Calculations on the (111) surface of TaAg3 (Pm-3m) (4.8 Å film) with DFT (PBE) yield a work function of 4.18 eV.

With DFT (PBEsol), we obtain for the point defect As$_{C}$ (next to 3 Si and 1 Ta) in TaSiC$_2$ (P3m1, no. 156) (doped with 25% arsenic) a lattice constant a of 3.306 Å, a lattice constant c of 5.963 Å, a mean distance from the doped site to its 4 nearest neighbours of 2.366 Å and a change in volume per atom of 15.70 %.

With DFT (PBE), we obtain for the point defect As$_{Ge}$ (next to 2 Ni, 3 Pd and 1 Pt) in NiPd$_2$PtGe$_4$ (Pm, no. 6) (doped with 25% arsenic) a density of states within about 0.4 eV of the Fermi level of 0.388 states/eV per atom.

Calculations on a (110)-oriented surface of Hg$_2$SeTe (Pmc2$_1$, no. 26) (11.6 Å thick) with HSEsol yield an ionization energy of 5.58 eV.

With PBE+D3(BJ), we obtain for a 2D sheet of TaHfSe$_4$ (C2/m, no. 12) (number of layers: 1) a mean distance to the nearest neighbour of 2.619 Å, a height between the outermost atoms of 3.276 Å, a lattice constant a of 3.576 Å and a lattice constant b of 6.220 Å.

With PBE+D3(BJ), we obtain for a 2D sheet of 3R-molybdenum(IV) selenide (thickness of 2 layers) (remark: doubtful) an electron affinity of 3.89 eV.

With revPBE+D3(BJ), we obtain for the point defect Te$_{Li}^{0}$ in GaBaLi$_3$Te$_4$ (P-43m, no. 215) (periodic cell with 36 atoms) a net spin moment of the cell of 1 μB and a largest spin moment on one atom of 0.502 μB.

Calculations on the point defect Pb$_{Al}$ in AlSc$_2$N$_3$ (Cmc2$_1$, no. 36) (1 out of 6) with DFT (PBE) (remark: doubtful: it includes the strain energy of another functional's geometry) yield a substitution energy of 6.04 eV.

Calculations on scandium orthoaluminate (R3c, no. 161) with rigid-ion Morse (force field) (remark: without LO-TO splitting) yield a highest zone-center phonon frequency of 827 cm-1.

Calculations on ZnNa$_6$Se$_4$ (P6$_3$mc, no. 186) with HSE06@PBE yield a calculated widest gap near the Fermi level of 2.582 eV and a calculated gap between filled and empty levels of 2.582 eV. When ZnNa6Se4 (P63mc) is measured, the band gap is 3.0 eV (powder, diffuse reflectance).

Calculations on a (110)-oriented surface of cubic caesium hexafluoroaluminate (6.5 Å thick) with r2SCAN+rVV10 yield a surface energy of 0.34 J/m2.

With AM05, we obtain for the (110) surface of RuFe2Ni (P4/mmm) (6.3 Å film) (remark: doubtful: it includes the strain energy of another functional's geometry) a surface energy of 2.66 J/m2.

With DFT (PBE), we obtain for a (110)-oriented surface of aluminium arsenide (18.2 Å thick) an electron affinity of 4.34 eV. Experiment gives AlAs (F-43m) an electron affinity of 3.5 eV (300 K).

With DFT (PBEsol), we obtain for the (101) surface of RhPb2 (I4/mcm) (6.6 Å film) a work function of 4.04 eV.

Calculations on the point defect V$_{Ti}^{0}$ in strontium titanium trioxide (P4/mmm, no. 123) (30-atom simulation cell, +1.5% equibiaxial strain parallel to (001)) with r2SCAN meta-GGA yield a net spin moment of the cell of 4 μB and a largest spin moment on one atom of 0.443 μB.

With r2SCAN meta-GGA, we obtain for Sb substituting for Sn (next to 6 Se) in TiSn3S4Se4 (P3m1) (1 in 9) (remark: doubtful: it includes the strain energy of another functional's geometry) a substitution energy of 0.93 eV.

With DFT (PBEsol), we obtain for β-cesium trichlorochromate(II) (remark: not the ground state) a largest spin moment on one atom of 3.310 μB. In the lab, CsCrCl3 (phase not stated) shows an ordered moment of 3.2 μB (for Cr, neutron diffraction).

Calculations on AlPdY (P31m, no. 157) with r2SCAN meta-GGA yield a lattice constant a of 7.149 Å and a lattice constant c of 4.040 Å.

With LAK, we obtain for a (0001)-oriented surface of trigonal tellurium (4.0 Å thick) a work function of 4.07 eV. In experiments on Te (hexagonal, P3121), the work function is 4.95 eV.

Calculations on a (11-20)-oriented surface of Pb$_2$SSe (R-3m, no. 166) (8.5 Å thick) with DFT (PBEsol) yield an ionization energy of 4.66 eV.

Calculations on WV$_2$O$_8$ (P2, no. 3) with PET-OMat-S (machine-learned potential) yield a volume of 13.3 Å³/atom.

With rev-vdW-DF2, we obtain for an atomically thin sheet of Ge2SbAlS5 (P3m1) (1 layer thick) a mean distance to the nearest neighbour of 2.600 Å, a height between the outermost atoms of 12.41 Å and a lattice constant a of 3.738 Å.

With optB88-vdW, we obtain for TiSnSe4 (P2/m) (remark: doubtful: it includes the strain energy of another functional's geometry) a formation energy of -0.69 eV/atom.

With DFT-LDA, we obtain for a (010)-oriented surface of Sn$_8$AuNi (C222, no. 21) (17.1 Å thick) a surface energy of 0.52 J/m2.

Calculations on Nb$_3$TaC$_2$N$_2$ (Pm, no. 6) with SevenNet-0 (machine-learned potential) yield a shear modulus (Hill average) of 134.4 GPa, a Young's modulus (Hill average) of 348.6 GPa and a Poisson's ratio (Hill average) of 0.297.

Calculations on a (010)-oriented surface of SnGeSeTe (R3m, no. 160) (4.2 Å thick) with DFT (PBEsol) yield a mean distance to the nearest neighbour of 2.657 Å, a distance between the film's outermost nuclei of 2.099 Å and a shortest distance between two atoms of 2.552 Å.

With PBE+D3(BJ), we obtain for a sheet of PtPI (P3m1) (2 layers) (remark: doubtful) a work function of 4.06 eV.

With DFT (PBEsol), we obtain for the (100) surface of GaInAlN3 (C2/m) (15.0 Å film) an electron affinity of 6.46 eV.

Calculations on Co2PtAl (Pmmm) with PET-OMat-S (machine-learned potential) yield a formation energy of -0.28 eV/atom.

With DFT (PBEsol), we obtain for the (111) surface of Au (Fm-3m) (18.8 Å film) a mean distance to the nearest neighbour of 2.893 Å, a distance between the film's outermost nuclei of 16.55 Å and a shortest distance between two atoms of 2.889 Å.

With DFT (PBE), we obtain for Sn$_4$Cu$_3$Au (P-3m1, no. 164) a lattice constant a of 4.245 Å, a lattice constant c of 10.44 Å, a density of 8.788 g/cm³, a mean distance to the nearest neighbour of 2.654 Å and a shortest distance between two atoms of 2.513 Å.

Calculations on a 2D sheet of MoTaW$_2$Se$_8$ with DFT (PBEsol) yield a mean distance to the nearest neighbour of 2.532 Å, a height between the outermost atoms of 3.367 Å, a lattice constant a of 6.608 Å, a lattice constant b of 11.45 Å, a mean distance from Mo to its 6 nearest neighbours of 2.531 Å and a mean distance from Ta to its 6 nearest neighbours of 2.557 Å.